r2SCAN+U predicts that Mo2P4O15 in #14 has an average volume per atom of 14 Å³/atom.
DFT-r2SCAN gives Sc6Pd5Bi in #71 an average volume per atom of 19 Å³/atom.
DFT-r2SCAN gives stillwellite-type LBGO in #144 an average volume per atom of 12 Å³/atom. Experiment gives it a volume of 12.23 Å³/atom (diffraction).
r2SCAN+rVV10 gives BiPaCl2F6 in #59 an average volume per atom of 19 Å³/atom.
r2SCAN+rVV10 gives C12H24Br8Fe2N24Zn in #147 an average volume per atom of 13 Å³/atom.
r2SCAN+U gives AgCuRuO4 in #74 an average volume per atom of 12 Å³/atom.
DFT-r2SCAN predicts that WCo2Rh in #38 has an average volume per atom of 13 Å³/atom.
DFT-r2SCAN predicts that Ta6Mn5Fe in #71 has an average volume per atom of 14 Å³/atom.
DFT-r2SCAN predicts that Tl4CaU3O12 in Im-3m has an average volume per atom of 16 Å³/atom.
DFT-r2SCAN gives Mg3Ni in #136 an average volume per atom of 20 Å³/atom.
DFT-r2SCAN gives Nb2Pd6Pt in #12 an average volume per atom of 15 Å³/atom.
DFT-r2SCAN predicts that CaMgVO4F in C2/c has an average volume per atom of 12 Å³/atom.
DFT-r2SCAN gives TbB3O6 in Pbcn an average volume per atom of 10 Å³/atom. When TbB3O6 (C2/c) is measured, the volume is 9.72 Å³/atom (293 K, diffraction).
r2SCAN+rVV10 predicts that NaAgPuCl5 in C2/c has an average volume per atom of 28 Å³/atom.
DFT-r2SCAN gives Tl2Ra2Cu2HgO8 in #107 an average volume per atom of 15 Å³/atom.
DFT-r2SCAN predicts that Sc8Ag2Sn in #12 has an average volume per atom of 23 Å³/atom.
DFT-r2SCAN gives WPd2 in I4/mmm an average volume per atom of 15 Å³/atom.
r2SCAN+rVV10 predicts that Ba3In2P4 in Pnnm has an average volume per atom of 30 Å³/atom.
DFT-r2SCAN gives WCrSi4 in #12 an average volume per atom of 13 Å³/atom.
DFT-r2SCAN gives ordered Ta0.5Nb1.5GaB in #156 an average volume per atom of 15 Å³/atom.
DFT-r2SCAN gives Ti4MnSb2 in #140 an average volume per atom of 19 Å³/atom.
r2SCAN+rVV10 predicts that ZnS2O6·6H2O in P-1 has an average volume per atom of 10 Å³/atom. Experiment gives it a volume of 10.69 Å³/atom (diffraction).
DFT-r2SCAN gives MnNi5P in #123 an average volume per atom of 11 Å³/atom.
DFT-r2SCAN predicts that GeVS2 in #194 has an average volume per atom of 18 Å³/atom.